- MgS2 (Pa-3): r²SCAN (remark: without LO-TO splitting) highest phonon wavenumber at q = 0 (without LO–TO splitting) 499 1/cm
- VMnO4 (Imma): r2SCAN+U (remark: without LO-TO splitting) highest phonon wavenumber at q = 0 (without LO–TO splitting) 885 1/cm
- Ba2CoSe2O6Cl2 (Pnnm): r2SCAN+U (remark: without LO-TO splitting) highest phonon wavenumber at q = 0 (without LO–TO splitting) 832 1/cm
- Bi3Ni (Pnma): r2SCAN+rVV10 (remark: without LO-TO splitting) highest phonon wavenumber at q = 0 (without LO–TO splitting) 204 1/cm
- Sr2RhO4 (I41/acd): r²SCAN (remark: without LO-TO splitting) highest phonon wavenumber at q = 0 (without LO–TO splitting) 659 1/cm
- ordered MgTe0.25Se0.75 (R3m): r2SCAN+rVV10 (remark: without LO-TO splitting) highest phonon wavenumber at q = 0 (without LO–TO splitting) 331 1/cm
- GeIrS (P21/c): r²SCAN (remark: without LO-TO splitting) highest phonon wavenumber at q = 0 (without LO–TO splitting) 371 1/cm
- ordered Ba0.5Sr0.5S (R-3m): r2SCAN+rVV10 (remark: without LO-TO splitting) highest phonon wavenumber at q = 0 (without LO–TO splitting) 242 1/cm
- BiAl2As (I-42d): r2SCAN+rVV10 (remark: without LO-TO splitting) highest phonon wavenumber at q = 0 (without LO–TO splitting) 360 1/cm
- V3MgO8 (Cm): r2SCAN+U (remark: has imaginary modes; without LO-TO splitting) highest phonon wavenumber at q = 0 (without LO–TO splitting) 1019 1/cm
- lead thiocyanate (C2/c): r2SCAN+rVV10 (remark: without LO-TO splitting) highest phonon wavenumber at q = 0 (without LO–TO splitting) 2067 1/cm [lab value: highest zone-centre phonon = 2034 cm⁻¹ (powder, 295 K, Raman)]
- ordered Sn0.25Ge0.75Se (Pm): r2SCAN+rVV10 (remark: without LO-TO splitting) highest phonon wavenumber at q = 0 (without LO–TO splitting) 228 1/cm
- La2Te2S (Cmc2_1): r2SCAN+rVV10 (remark: without LO-TO splitting) highest phonon wavenumber at q = 0 (without LO–TO splitting) 258 1/cm
- Bi2Ca2Se5 (P-3m1): r2SCAN+rVV10 (remark: without LO-TO splitting) highest phonon wavenumber at q = 0 (without LO–TO splitting) 258 1/cm
- A15 trichromium silicide: r²SCAN (remark: without LO-TO splitting) highest phonon wavenumber at q = 0 (without LO–TO splitting) 415 1/cm
- NiGa2CrO6 (C2/c): r2SCAN+U (remark: without LO-TO splitting) highest phonon wavenumber at q = 0 (without LO–TO splitting) 752 1/cm